DFT results

Q: What does DFT-PBEsol give for an atomically thin sheet of plumbous oxide (PbO) (+6% uniaxial strain in its plane, at right angles to a shortest lattice vector, other dimensions held)?
A: The electron affinity is 2.25 eV.

Q: What does DFT-HSE06 give for 1T-stannic selenide (+2.25% uniaxial strain along [11-20], other dimensions held)?
A: The calculated band gap is 0.75 eV.
Measurements on unstrained SnSe2 (P-3m1) find a band gap of 1.21 eV (300 K, piezoreflectance).

Task: estimate the PW91 result for AlCuF4 (Cmmm, orthorhombic).
Answer: mean electron effective mass 0.66 m_e

Task: estimate the DFT-PBEsol result for VCuI2F (C2/m) (at 3 GPa).
Answer: net magnetic moment 0.00 μB/atom

Q: What does PBE+D3(BJ)-ATM give for alpha-gallium mononitride?
A: The static dielectric constant is 10.6.
In the lab, it shows a static permittivity of 9 (hexagonal, 298 K).

Task: estimate the DFT-r2SCAN result for indium monobromide (InBr) (Cmcm, orthorhombic).
Answer: lattice constant a 4.577 Å, lattice constant b 12.42 Å, lattice constant c 4.580 Å, density 4.967 g/cm³, mean distance to the nearest neighbour 2.990 Å and shortest distance from Br to its first shell of neighbours 2.990 Å
In the lab, it shows a = 4.46, b = 12.39, c = 4.73 Å (diffraction, on the paper's own axes) and a density of 4.98 g/cm³.

Q: What does DFT-PBE give for HfTi3O8 (Immm)?
A: The formation energy is -3.15 eV/atom.

Q: What does HSE03 give for CuRhCs4C4 (P-3m1, trigonal) (+4.5% biaxial strain in the (11-20) plane)?
A: The calculated band gap is 1.31 eV.

Task: estimate the DFT-PBE result for LiCNi3 (Pm-3m).
Answer: net magnetic moment 0.12 μB/atom

Task: estimate the SevenNet-0 (machine-learned potential) result for CrCoAs (P-62m) (remark: not the ground state).
Answer: formation energy -0.24 eV/atom

Q: What does HSEsol give for GeC7 (P-43m) (+1% biaxial strain in the (001) plane)?
A: The calculated smallest direct gap is 3.158 eV.

Q: What does GFN1-xTB (tight binding) give for wurtzite indium monoarsenide (P63mc, hexagonal) (+0.5% biaxial strain in the (11-20) plane) (remark: without LO-TO splitting)?
A: The highest zone-center phonon frequency is 230 cm-1.
In experiments on InAs (P63mc), the highest zone-centre phonon is 217.2 cm⁻¹ (nanostructure, 78 K, Raman scattering).

Task: estimate the HSE06+D3(BJ)-ATM result for SrAl2TiO6 (P4/mmm).
Answer: calculated smallest direct gap 1.741 eV

Q: What does PET-OMAD-S (machine-learned potential) give for Hf5Sr (P2/m, monoclinic)?
A: The lowest optical phonon at the zone centre (negative if imaginary) is 40.77 cm⁻¹.

Q: What does DFT-PBE give for SiGe (Ama2, orthorhombic) (+3% shear strain between [001] and [010])?
A: The mean distance to the nearest neighbour is 2.401 Å, the shortest distance from Si to its first shell of neighbours is 2.367 Å and the longest distance from Si to its first shell of neighbours is 2.473 Å.

Task: estimate the MACE-MPA-0 (machine-learned potential) result for ZrHf2TiO8 (C222).
Answer: formation energy -3.53 eV/atom

Task: estimate the DFT-PBEsol result for KYSn2O6 (I-42m).
Answer: density 5.992 g/cm³, mean distance to the nearest neighbour 2.151 Å, lattice constant a 5.570 Å, lattice constant c 8.245 Å and mean distance from the K site to its 12 nearest neighbours 2.869 Å

Task: estimate the PBE0@PBE result for GeSi2N4 (Pm, monoclinic) (+0.8% biaxial strain in the (001) plane).
Answer: calculated band gap 5.64 eV

Q: What does PBE+D3(BJ) give for indium trichloride (InCl3) (R-3c, rhombohedral)?
A: The calculated smallest direct gap is 2.016 eV.

Q: What does PET-OMat-S+D3(BJ) (machine-learned potential) give for MoWSe4 (P-6m2, hexagonal)?
A: The volume is 19.9 Å³/atom.

Q: What does DFT-PBEsol give for MoWN2 (P3m1, trigonal) (P3m1 order with 12% unlike pairs)?
A: The density of states within about 0.4 eV of the Fermi level is 0.389 states/eV per atom and the energy relative to the P3m1 order with 6% unlike pairs is 16.31 meV/atom.

Task: estimate the DFT (LDA) result for In2PAs (P-4m2) (+1.6% biaxial strain in the (110) plane) (remark: without LO-TO splitting).
Answer: highest zone-center phonon frequency 300 cm-1

Q: What does DFT-r2SCAN give for PbMg7Se6Te2 (Amm2, orthorhombic) (+2.4% uniaxial strain along [001], other dimensions held)?
A: The calculated smallest direct gap is 2.319 eV.

Q: What does PET-MAD-S 1.6+D3(BJ) (machine-learned potential) give for trigonal elemental selenium?
A: The volume is 27.6 Å³/atom.
In the lab, Se (P3121) shows a volume of 26.10 Å³/atom (diffraction).

Task: estimate the LAK result for Cu2Cd2S3Se (Cm, monoclinic).
Answer: density of states within about 0.2 eV of the Fermi level 0.517 states/eV per atom

Task: estimate the DFT-PBEsol result for Ni3Pd3FeMn (P-4m2, tetragonal) (+0.5% biaxial strain in the (001) plane).
Answer: net magnetic moment 1.21 μB/atom

Q: What does DFT-PBEsol give for VTi2CN2 (Imm2, orthorhombic)?
A: The density is 5.637 g/cm³, the mean distance to the nearest neighbour is 2.068 Å, the lattice constant a is 2.955 Å, the lattice constant b is 4.187 Å, the lattice constant c is 8.889 Å and the mean distance from the V site to its 6 nearest neighbours is 2.087 Å.

Q: What does DFT-HSE06 give for hafnium(IV) oxide (HfO2) (P42/nmc, tetragonal)?
A: The calculated smallest direct gap is 6.378 eV.
As measured, HfO2 (phase not stated) has a smallest direct gap of 5.9 eV.

Q: What does DFT-PBE give for NiY2SiO6 (P4/mmm, tetragonal)?
A: The net magnetic moment is 0.06 μB/atom.

Task: estimate the DFT-r2SCAN result for GaAlO3 (R3c, rhombohedral) (+3.6% biaxial strain in the (0001) plane).
Answer: volume 9.5 Å³/atom

Q: What does DFT-PBEsol give for Bi2SnInCu2Pd2 (P3m1, trigonal) (+2.25% shear strain between [1-100] and [0001])?
A: The density of states within about 0.2 eV of the Fermi level is 0.353 states/eV per atom, the energy relative to the unstrained cell is 1.607 meV/atom and the shear stress is 1.127 GPa.

Q: What does DFT-PBEsol give for ZrSi3C4 (R3m, rhombohedral) (remark: without LO-TO splitting)?
A: The highest zone-center phonon frequency is 865 cm-1.